## Sc₂FeGe₂ (space group C2/m, No. 12)
DFT-r2SCAN results
V_zz at the Fe nucleus: 3.09 ×10²¹ V/m²
quadrupole asymmetry parameter for iron: 0.67

## WRh2Pt2 (space group C2/m)
DFT-r2SCAN results
400–700 nm absorption cross section per volume of a sphere in water in the small-particle limit: 7.4 μm²/μm³
700–1350 nm absorption cross section per volume of a sphere in water in the small-particle limit: 3.1 μm²/μm³

## MgRhF₆ (space group R-3, No. 148)
DFT-r2SCAN results
bulk elastic modulus: 34 GPa

## Rh₃Zn₅ (space group I4/mmm, No. 139)
DFT-r2SCAN results
number of 4d electrons per rhodium atom in filled states: 8.8
occupied Rh 4d band center relative to the Fermi level: -2.37 eV
number of 3d electrons per zinc atom in filled states: 10
occupied Zn 3d band center relative to the Fermi level: -7.44 eV

## Tl₂LaPrS₄ (space group P2/m, No. 10)
r2SCAN+rVV10 results
mean atomic volume: 28.5 Å³/atom

## NaSiP (space group Cmcm, No. 63)
DFT-r2SCAN results
electronic density of states at the Fermi level N(E_F): 0.049 per eV per atom

## CaTiF6 (space group Fm-3m)
DFT-r2SCAN results
bulk elastic modulus: 64 GPa
observed: bulk modulus 29 GPa (powder, 295 K, high-pressure X-ray diffraction)

## Ir₃Ga₂Al (space group P4/mmm, No. 123), 193Ir Mössbauer effect
DFT-r2SCAN results
⟨δ⟩ relative to Ir metal: -1.05 mm/s

## La3Co7Zn2 (space group R-3m)
DFT-r2SCAN results
mean atomic volume: 16.4 Å³/atom

## BiBr₂F (space group Immm, No. 71)
r2SCAN+rVV10 results
heat of formation: -1.37 eV/atom

## Mg₃CuAl₃Si₂ (space group P-62m, No. 189)
DFT-r2SCAN results
remark: metallic, and in good metals electrons carry most of the heat
κ_el at 300 K from the Wiedemann–Franz relation: 37 W m⁻¹ K⁻¹
B/G: 1.57
longitudinal acoustic velocity: 7.14 km/s
S-wave velocity V_S: 4.19 km/s
average sound velocity: 4.64 km/s
T_Debye: 540 K
amorphous limit of the lattice thermal conductivity: 1.3 W m⁻¹ K⁻¹

## BaAu₂As₂ (space group C2/m, No. 12)
DFT-r2SCAN results
electronic density of states at the Fermi level N(E_F): 0.41 per eV per atom